First-principles data

[PBE+D3] pyrite-type platinum diantimonide: isotropic shear modulus = 61.7 GPa, isotropic Young's modulus = 158 GPa, isotropic Poisson's ratio = 0.277, elastic constant C11 = 233 GPa, elastic constant C12 = 60.3 GPa, elastic constant C13 = 60.3 GPa [measured: C11 = 260 GPa (pyrite, single crystal, 298 K, ultrasonic pulse-echo), C12 = 68 GPa (pyrite, single crystal, 298 K, ultrasonic pulse-echo)]
[vdW-DF3-opt2] tetragonal calcium tungstate (I41/a): isotropic shear modulus = 35.8 GPa, isotropic Young's modulus = 94.0 GPa, isotropic Poisson's ratio = 0.311, elastic constant C11 = 149 GPa, elastic constant C12 = 67.2 GPa, elastic constant C13 = 47.2 GPa [measured: shear modulus = 37.18 GPa (tetragonal, 295 K, Hill average of single-crystal elastic constants), Young's modulus = 96 GPa, Poisson's ratio = 0.29, C11 = 141 GPa (scheelite, single crystal, 298 K), C12 = 55.4 GPa (single crystal, 293 K), C13 = 39.2 GPa (tetragonal, single crystal, 298 K)]
[PBE+D3] chalcopyrite copper gallium telluride: isotropic shear modulus = 25.5 GPa, isotropic Young's modulus = 66.3 GPa, isotropic Poisson's ratio = 0.298, elastic constant C11 = 76.4 GPa, elastic constant C12 = 44.3 GPa, elastic constant C13 = 43.9 GPa [measured: Young's modulus = 60.4 GPa (chalcopyrite, ultrasound)]
[HSE06] AlB2-type zirconium diboride: isotropic shear modulus = 253 GPa, isotropic Young's modulus = 570 GPa, isotropic Poisson's ratio = 0.125, elastic constant C11 = 608 GPa, elastic constant C12 = 55.0 GPa, elastic constant C13 = 122 GPa [measured: shear modulus = 221 GPa, Young's modulus = 525 GPa (298 K, polycrystal average from single-crystal elastic constants), Poisson's ratio = 0.11 (polycrystal), C11 = 567.8 GPa (single crystal, 300 K), C12 = 57 GPa (hexagonal), C13 = 121 GPa (hexagonal)]
[HSEsol] Ti2GeC MAX phase (P63/mmc): isotropic shear modulus = 126 GPa, isotropic Young's modulus = 308 GPa, isotropic Poisson's ratio = 0.219, elastic constant C11 = 336 GPa, elastic constant C12 = 94.0 GPa, elastic constant C13 = 113 GPa
[OFR2] cubic mercury telluride (F-43m): isotropic shear modulus = 13.3 GPa, isotropic Young's modulus = 36.0 GPa, isotropic Poisson's ratio = 0.358, elastic constant C11 = 52.0 GPa, elastic constant C12 = 37.4 GPa, elastic constant C13 = 37.4 GPa [measured: shear modulus = 14.7 GPa, Young's modulus = 39.4 GPa (290 K, Hill average from single-crystal stiffnesses), Poisson's ratio = 0.344 (isotropic average of measured elastic constants), C11 = 54.8 GPa (zincblende, 290 K), C12 = 36.76 GPa (single crystal, 290 K, ultrasonic)]
[r2SCAN+D4] Cr2O3 (R-3c): isotropic shear modulus = 119 GPa, isotropic Young's modulus = 306 GPa, isotropic Poisson's ratio = 0.286, elastic constant C11 = 370 GPa, elastic constant C12 = 155 GPa, elastic constant C13 = 184 GPa [measured: shear modulus = 130 GPa (α-alumina structure, polycrystal, 300 K), Young's modulus = 276 GPa (possibly elevated), Poisson's ratio = 0.266 (isotropic average of measured elastic constants), C11 = 374 GPa (eskolaite, 298 K), C12 = 148 GPa (eskolaite, 298 K), C13 = 175 GPa (single crystal)]
[BEEF-vdW] hexagonal Mn3Sn (P63/mmc): isotropic shear modulus = 53.4 GPa, isotropic Young's modulus = 128 GPa, isotropic Poisson's ratio = 0.198, elastic constant C11 = 159 GPa, elastic constant C12 = 48.9 GPa, elastic constant C13 = 26.0 GPa [measured: C13 = 18.1 GPa (hexagonal kagome, antiferromagnetic, single crystal, 300 K, resonant ultrasound spectroscopy)]
[r2SCAN+D4] fcc rhodium: isotropic shear modulus = 168 GPa, isotropic Young's modulus = 423 GPa, isotropic Poisson's ratio = 0.260, elastic constant C11 = 461 GPa, elastic constant C12 = 210 GPa, elastic constant C13 = 210 GPa [measured: shear modulus = 150 GPa (298 K), Young's modulus = 378.54 GPa, Poisson's ratio = 0.26 (fcc, 298 K, annealed), C11 = 412.6 GPa (single crystal, 300 K), C12 = 194 GPa (single crystal)]
[optB88-vdW] permingeatite (Cu3SbSe4): isotropic shear modulus = 18.6 GPa, isotropic Young's modulus = 50.5 GPa, isotropic Poisson's ratio = 0.359, elastic constant C11 = 76.1 GPa, elastic constant C12 = 52.2 GPa, elastic constant C13 = 51.8 GPa [measured: shear modulus = 19 GPa (298 K), Young's modulus = 53 GPa (298 K), Poisson's ratio = 0.3 (polycrystal, 96.6% dense, 295 K, from measured sound velocities)]
[revPBE+D3] colquiriite LiCAF: isotropic shear modulus = 36.4 GPa, isotropic Young's modulus = 92.2 GPa, isotropic Poisson's ratio = 0.268, elastic constant C11 = 113 GPa, elastic constant C12 = 40.1 GPa, elastic constant C13 = 47.2 GPa [measured: Young's modulus = 110 GPa (single crystal)]
[B3LYP] hcp yttrium: isotropic shear modulus = 26.1 GPa, isotropic Young's modulus = 64.2 GPa, isotropic Poisson's ratio = 0.231, elastic constant C11 = 82.6 GPa, elastic constant C12 = 28.6 GPa, elastic constant C13 = 18.0 GPa [measured: shear modulus = 25.6 GPa (hexagonal), Young's modulus = 64.8 GPa (hcp), Poisson's ratio = 0.243 (polycrystal, 295 K), C11 = 77.9 GPa (hcp, single crystal, 300 K), C12 = 28.5 GPa (single crystal, 300 K), C13 = 20 GPa (α, single crystal)]